First-principles data

Task: estimate the PBEsol+SOC result for half-Heusler HfNiSi (remark: doubtful).
Answer: directional harmonic mean hole mass ⟨1/m$_h$*⟩⁻¹ 0.675 mₑ

Task: estimate the PBE result for delta′-NNb.
Answer: mean density of states in a window of roughly ±0.2 eV centred on E$_F$ 0.204 states/eV per atom and average v$_F$ 4.525 10⁵ m/s

Q: What does r2SCAN give for β-Sn in I41/amd (-1% biaxial strain in the (001) plane)?
A: The ρλ perpendicular to the c-axis is 8.335 10⁻¹⁶ Ω m², the ρλ along the c-axis is 9.440 10⁻¹⁶ Ω m², the strain energy per atom is 2.171 meV/atom and the ⟨σ$_∥$⟩ (tension positive) is -1.263 GPa.

Task: estimate the PBEsol result for beta-cristobalite O$_2$Si in I$\bar{4}$2d (at 8 GPa) (remark: doubtful).
Answer: directional harmonic mean hole mass ⟨1/m$_h$*⟩⁻¹ 4.062 mₑ

Task: estimate the PET-OMAD-S (machine-learned potential) result for tetragonal Ge$_2$Si in I4$_1$/amd.
Answer: volume per atom 21.7 Å³ per atom

Q: What does PBEsol give for cubic HI$_3$K$_4$ in Pm$\bar{3}$m?
A: The heat of formation is -1.20 eV per atom.

Q: What does PBE0@PBE give for antifluorite Na2S in Fm-3m?
A: The theoretical energy band gap is 4.20 eV.

Q: What does PBEsol give for trigonal AlInN$_3$Sc in P3m1?
A: The effective mass of electrons is 0.53 mₑ.

Q: What does PBEsol give for cubic SrTl in Pm$\bar{3}$m?
A: The C$_{44}$ is 26.45 GPa, the Poisson's ratio (Voigt–Reuss–Hill average) is 0.253, the polycrystalline P-wave velocity is 2.678 km s⁻¹, the transverse elastic wave velocity in the polycrystal is 1.539 km s⁻¹ and the θ$_D$^el is 159.3 K.

Task: estimate the PBE result for orthorhombic Al$_2$As$_3$Ga in Imm2.
Answer: volume per atom 23.7 Å³ per atom

Task: estimate the PBEsol result for KI in Fm-3m.
Answer: unit-cell parameter a 7.014 Å, D$_{calc}$ 3.196 g/cm3, mean nearest-neighbour (NN) spacing 3.507 Å and average distance between I and its 6 nearest neighbours 3.507 Å
Experimentally, it has a = 7.05 Å (298 K) and a density of 3.13 g/cm³ (theoretical density).

Q: What does PBEsol give for tetragonal IrRu in P4/mmm (on the lattice of NbIr)?
A: The mean nearest-neighbour (NN) spacing is 2.785 Å and the average distance from the Ru site to its 12 nearest neighbors is 2.804 Å.

Task: estimate the PBEsol result for cubic Au$_2$S in Pn$\bar{3}$m.
Answer: volume per atom 24.0 Å³ per atom
As measured, Au2S (Pn-3m) has a volume of 21.09 Å³/atom (diffraction).

Q: What does PBEsol give for rhombohedral Li$_5$Zn$_2$ in R$\bar{3}$m?
A: The theoretical energy band gap is 0.00 eV.

Task: estimate the PBEsol result for tetragonal Ge$_2$TaTi in P4mm.
Answer: ρ(300 K) 17.9 μΩ cm

Task: estimate the PBEsol result for hexagonal close-packed Zn.
Answer: lowest q = 0 optical phonon frequency ν$_{opt}$ (minus sign if imaginary) 82.94 cm⁻¹

Task: estimate the PBE result for Sm-type Li.
Answer: volume per atom 20.2 Å³ per atom
When it is measured, the volume is 21.06 Å³/atom (20 K, diffraction).

Q: What does PBEsol give for CdZnSe2 in R3m?
A: The heat of formation is -0.59 eV per atom.

Q: What does MACE-MPA-0 (machine-learned potential) give for hexagonal AgIn$_2$Ni$_3$ in P$\bar{6}$m2?
A: The heat of formation is -0.05 eV per atom.

Q: What does PBEsol give for tetragonal Br$_4$K$_2$Pd in P4/mmm (+2% uniaxial strain along [001])?
A: The volume per atom is 33.5 Å³ per atom.
Experimentally, unstrained Br4K2Pd (P4/mmm) has a volume of 33.79 Å³/atom (diffraction).

Task: estimate the WC result for CsKF2 in P4/mmm (remark: doubtful: it includes the strain energy of another functional's geometry).
Answer: enthalpy of mixing ΔH$_{mix}$ from the Fm$\bar{3}$m end members CsF and KF 48.57 meV/atom

Q: What does LDA give for orthorhombic O$_8$Si$_3$Sn in Immm?
A: The volume per atom is 8.7 Å³ per atom.

Q: What does PET-MAD-S 1.6 (machine-learned potential) give for trigonal CN$_2$VZr$_2$ in P3m1?
A: The heat of formation is -1.45 eV per atom.

Task: estimate the r2SCAN result for NiSi3P4 in I-42m (+1% biaxial strain in the (001) plane).
Answer: unit-cell parameter a 5.215 Å, unit-cell parameter c 10.27 Å, D$_{calc}$ 3.174 g/cm3, mean nearest-neighbour (NN) spacing 2.202 Å, minimum first-shell distance around Ni 2.157 Å and longest Ni–X distance (X = first-shell neighbor) 2.157 Å
When unstrained NiSi3P4 (tetragonal famatinite type, I-42m) is measured, a = 5.155, c = 10.345 Å (300 K, powder XRD).

Task: estimate the r2SCAN+SOC result for trigonal AlRuTi$_2$ in P3m1.
Answer: heat of formation -0.27 eV per atom

Task: estimate the r2SCAN result for rock-salt HNa.
Answer: volume per atom 13.8 Å³ per atom
Experimentally, HNa (Fm-3m) has a volume of 14.53 Å³/atom (diffraction).

Task: estimate the vdW-DF-cx result for hexagonal CuIr in P$\bar{6}$m2 (remark: without LO-TO splitting).
Answer: highest phonon wavenumber at q = 0 (without LO–TO splitting) 246 cm⁻¹

Task: estimate the PBEsol result for trigonal Be$_2$MgN$_2$ in P$\bar{3}$m1 (at 3 GPa).
Answer: theoretical E$_g$^dir 5.215 eV

Task: estimate the r2SCAN result for tetragonal AlB$_2$N$_2$P in I$\bar{4}$m2.
Answer: theoretical E$_g$^dir 1.596 eV

Task: estimate the LDA result for hexagonal AsBaLi in P$\bar{6}$m2 (at 1.5 GPa).
Answer: effective mass of electrons 0.12 mₑ

Q: What does MEAM (force field) give for AlN (+2.4% uniaxial strain along [1-100])?
A: The strain energy per atom is 3.247 meV/atom and the applied uniaxial stress (σ > 0 for tension) is 3.948 GPa.

Task: estimate the rVV10 result for rhombohedral GeHfN$_2$ in R3m.
Answer: volume per atom 13.8 Å³ per atom